DFT results

ordered Cd₀.₂Zn₀.₈S₀.₈Se₀.₂ (No. 119) by SevenNet-0 (machine-learned potential) → formation energy -0.7 eV atom⁻¹
InAlPAs (R3m), +0.5% biaxial strain in the (0001) plane by MS2 → energy relative to the unstrained structure 0.589 meV per atom, half-trace of the in-plane stress tensor (compression negative) 0.780 GPa
ordered Hf₀.₇₅Ti₀.₂₅O₂ (No. 215) by r2SCAN → bulk modulus B 247 GPa
BeCN₂ (No. 119), -1% axial strain in the [001] direction by PBEsol → energy relative to the unstrained structure 1.189 meV per atom, uniaxial stress (+ tensile, − compressive) -3.912 GPa
LaNiBi (No. 194), keeping the LaNiSb lattice by PBEsol (remark: without LO-TO splitting) → maximum zone-center phonon frequency (no LO-TO splitting) 228 cm^-1
TeO2 (Fdd2), +3% shear strain between [100] and [010] by r2SCANh (remark: doubtful: the step to a band edge, which was taken from another method's bands, may not hold here) → calculated VBM–CBM gap 4.3 eV; vs experiment: unstrained TeO2 (P41212): band gap 3.58 eV (powder, 295 K, diffuse reflectance)
chalcopyrite AGSe, +1.6% axial strain in the [110] direction by PET-OMAD-S+D3(BJ) (machine-learned potential) → V/N 24 A^3/atom; vs experiment: unstrained AgGaSe2 (I-42d): volume 24.26 Å³/atom (diffraction)
ordered Cd₀.₆Zn₀.₄Se₀.₄Te₀.₆ (No. 160) by Stillinger-Weber (force field) → Voigt–Reuss–Hill shear modulus 23.90 GPa, Young's modulus E in the Hill approximation 61.93 GPa, C11 83.49 GPa, C12 34.06 GPa, C13 32.57 GPa, C33 89.85 GPa